According to r2SCAN meta-GGA, MgHfN2 (P3m1) has a bulk modulus B of 183 GPa.
At the r2SCAN meta-GGA level, MgB₂S₄ (Imma, orthorhombic) shows a net spin moment of 0.00 μ_B/atom.
According to r2SCANh, NaNbO3 (R-3c) has a calculated smallest direct gap of 5.40 eV, a bandgap calculated with spin–orbit coupling (SOC) of 5.39 eV, a density ρ of 4.21 g/cm³ and a ΔE vs. competing phases of 15 meV per atom. Experiment gives NaNbO3 (Pbcm) a smallest direct gap of 4.45 eV (295 K, spectroscopic ellipsometry) and a band gap of 3.48 eV. Experiment gives NaNbO3 (orthorhombic, Pbcm) a density of 4.55 g/cm³.
At the r2SCAN meta-GGA level, Sc2Ru3Si (P63/mmc) shows a bulk modulus B of 179 GPa.
At the r2SCAN+rVV10 level, ZnSnGe₄As₂ (P4̄m2, tetragonal) shows a shear modulus of 42 GPa and a Young's modulus of elasticity of 103 GPa.
At the r2SCAN with the gap of HSE06, with independent particles level, Ga₄OSe₄ (P2/m, monoclinic) shows an imaginary part of the film's refractive index at 248 nm of 1.23 and a real part of the film's complex refractive index at 248 nm of 3.01.
At the DFT (PBEsol) level, MgCu₄As₂ (P4₂/mnm, tetragonal) shows a bulk modulus B of 106 GPa.
At the HSE06 hybrid DFT level, Au2InGaTe4 (Pccm) shows a calculated energy gap of 1.22 eV.
According to r2SCAN meta-GGA, Sc₄O₅ (I4/m, tetragonal) has an intrinsic resistivity at 300 K of 29.9 micro-ohm cm.
According to r2SCAN+rVV10, HgGa2S2 (C2/m) has a formation energy of -0.55 eV per atom.
According to r2SCAN meta-GGA, the (10-10) surface of Li2In3Sn3 (P-3m1) has a surface energy σ of 0.51 J m-2.
At the Boltzmann equation in r2SCAN level, Y₃RuO₆ (R3̄, rhombohedral) shows a proportion of κL due to wave-like phonon tunnelling at room temperature (Boltzmann equation, r2SCAN) of 6.00 % and an average frequency-normalised phonon linewidth at room temperature (Boltzmann transport, r2SCAN) of 1.70 %.
At the r2SCAN+rVV10 level, ZnBeTe₂ (I4̄2d, tetragonal) shows a bulk modulus B of 56 GPa.
At the HSE06 hybrid DFT level, MoO3 (P63) shows an ε∞ of 4.90, a lowest optical phonon frequency at Γ of 150 cm^-1 and a frequency of the highest optical mode at the Γ point (LO–TO splitting included) of 1027 cm^-1. Measurements on MoO3 (Pnma) find an electronic permittivity of 5.7.
According to r2SCAN meta-GGA, Cs2HgSnTe4 (C2/c) has an ion-clamped dielectric constant (r²SCAN) of 6.25.
According to r2SCAN meta-GGA, NaMo2O4 (P-1) has a shear modulus of 54 GPa and a Young's modulus of elasticity of 138 GPa.